Computed values

In experiments on Pd (Fm-3m), the C44 is 71.7 GPa (single crystal, 300 K, adiabatic). According to optB88-vdW, Pd (Fm$\bar{3}$m, #225) has an elastic modulus C$_{44}$ of 62.89 GPa.
According to SevenNet-l3i5 (machine-learned potential), PtCo$_2$NiSi$_8$ (R3m, #160) has a cell volume per atom of 14 A^3/atom.
According to PET-OMat-S (machine-learned potential), PtNi3Ge2Si2 (Pm) has an enthalpy of formation of -0.4 eV/atom.
According to r2SCAN meta-GGA, ordered Hf$_{0.75}$Zr$_{0.25}$O$_2$ (P$\bar{4}$m2, #115) has an enthalpy of formation of -3.9 eV/atom.
At the DFT (PBE) level, ordered CdS$_{0.5}$Se$_{0.5}$ (P$\bar{4}$m2, #115) shows a unit-cell parameter a of 4.291 angstrom, a cell length c of 12.12 angstrom, a D$_{calc}$ of 4.998 g/cm^3, an average nearest-neighbour interatomic distance of 2.616 angstrom, a shortest S nearest-neighbour distance of 2.582 angstrom and a maximum first-shell S–neighbour separation r$_{max}$ of 2.584 angstrom.
At the vdW-DF level, ordered Ga$_{0.5}$Al$_{0.5}$Sb (R3m, #160) shows a cell volume per atom of 32 A^3/atom.
According to DFT-LDA, K$_2$TaNbO$_6$ (R3m, #160) (remark: doubtful) has a computed min. direct gap of 2.132 eV.
According to MACE-MPA-0 (machine-learned potential), SnGeSi4 (P3m1) has an enthalpy of formation of 0.1 eV/atom.
According to DFT-LDA, ScFeGe (P$\bar{6}$2m, #189) (cell parameters taken from ScRuGe) has a density of states within about 0.2 eV of the Fermi energy of 0.605 states/eV per atom.
At the DFT (PBEsol) level, HfSi$_2$ (P6/mmm, #191) shows a density of states within about 0.2 eV of the Fermi energy of 0.531 states/eV per atom, an average Fermi velocity of 7.491 10⁵ m/s and an energy relative to the Cmcm phase of 416.3 meV per atom.
According to r2SCAN meta-GGA, Sc$_3$GaO$_6$ (R3, #146) (remark: doubtful) has a direction-averaged hole mass m$_h$ (harmonic mean) of 1.301 mₑ.
At the SevenNet-l3i5 (machine-learned potential) level, HfNbN$_2$ (P$\bar{6}$m2, #187) shows a G$_{VRH}$ of 130.7 GPa, a VRH Young's modulus of 333.7 GPa, an elastic modulus C$_{11}$ of 439.2 GPa, an elastic modulus C$_{12}$ of 168.8 GPa, an elastic modulus C$_{13}$ of 144.1 GPa and an elastic modulus C$_{33}$ of 446.2 GPa.
Measurements on unstrained LiCuVO4 (Imma) find a saturation moment per atom of 0.1643 μB (single crystal, in a saturating field, along c, 1.3 K, pulsed-field magnetisation). At the DFT-LDA level, orthorhombic LiCuVO$_4$ (under biaxial strain of -1.5% in the (010) plane) (remark: doubtful: the cell isn't fully relaxed) shows a net spin moment of 0.0 μ_B/atom.
According to DFT-LDA, PbZnSiS$_4$ (R3m, #160) has a density of states within about 0.2 eV of the Fermi energy of 0.252 states/eV per atom.
At the AM05+SOC level, β1-ZnPd (cell parameters taken from FePd) shows a computed energy gap of 0.0 eV.
In the lab, Te (P3121) shows a bulk modulus of 23 GPa (298 K, isothermal). According to DFT (PBEsol), Te (Pm$\bar{3}$m, #221) has an incompressibility of 60 GPa.
At the PET-OMAD-S (machine-learned potential) level, HgCdSTe (P3m1, #156) (uniaxial [11$\bar{2}$0] strain of +1.5%, laterally clamped) (remark: without LO-TO splitting) shows a maximum zone-center phonon frequency (no LO-TO splitting) of 232 1/cm.
According to r²SCAN+rVV10, NbN (Fm$\bar{3}$m, #225) has a density of states within about 0.2 eV of the Fermi energy of 0.435 states/eV per atom and an average Fermi velocity of 8.831 10⁵ m/s.
According to r2SCAN meta-GGA, Pb2MgSn2Te5 (P4mm) has an enthalpy of formation of -0.2 eV/atom.
At the DFT (PBEsol) level, SnSi$_7$C$_5$Ge$_3$ (Pm, #6) (under biaxial strain of +0.75% in the (010) plane) shows a cell volume per atom of 14 A^3/atom.
According to vdW-DF-C09, WMoSe4 (P-6m2) (+4.5% biaxial strain in the (0001) plane) has an elastic strain energy of 55.06 meV per atom and an average in-plane stress (σ$_{xx}$ + σ$_{yy}$)/2 (tensile > 0) of 9.054 GPa.
At the DFT (PBE) level, W$_3$Cu (P2/m, #10) shows a cell volume per atom of 15 A^3/atom.
At the DFT-LDA level, BaAl$_2$ZrO$_6$ (P4/mmm, #123) shows a direction-averaged hole mass m$_h$ (harmonic mean) of 0.800 mₑ.
At the DFT (PBEsol) level, In2Ga2SeTe3 (Pmm2) shows a unit-cell parameter a of 4.151 angstrom, a b-axis lattice constant of 5.959 angstrom, a cell length c of 8.359 angstrom, a D$_{calc}$ of 6.673 g/cm^3, an average nearest-neighbour interatomic distance of 2.881 angstrom and a shortest Ga nearest-neighbour distance of 2.801 angstrom.